DFT results

β-cobalt by LDA => stiffness matrix element C12 218.1 GPa, stiffness matrix element C44 181.2 GPa, maximum local spin moment 1.547 Bohr magnetons, polycrystalline Poisson's ratio ν (Hill average) 0.295, aggregate compressional wave velocity VP 6.709 km s⁻¹, transverse elastic wave velocity in the polycrystal 3.620 km s⁻¹ [experiment: C12 160 GPa (298 K), C44 92 GPa (298 K), Poisson's ratio 0.337 (β (fcc), 298 K); Co (P63/mmc): longitudinal speed of sound 5.88 km/s (293 K), transverse speed of sound 3000 m/s; Co (cubic close-packed (fcc), nanocrystalline, Fm-3m): ordered moment 1.8 μB (film, 21.6 nm, for Co, 300 K, SQUID magnetometry)]
nickel (Ni) by optB86b-vdW => stiffness matrix element C12 170.0 GPa, stiffness matrix element C44 135.1 GPa, maximum local spin moment 0.589 Bohr magnetons [experiment: C12 150 GPa (fcc, single crystal), C44 124.2 GPa (fcc), ordered moment 0.62 μB (for Ni, neutron scattering)]
iron (Fe) (Fm-3m, cubic) by AM05 => stiffness matrix element C12 241.3 GPa, stiffness matrix element C44 269.8 GPa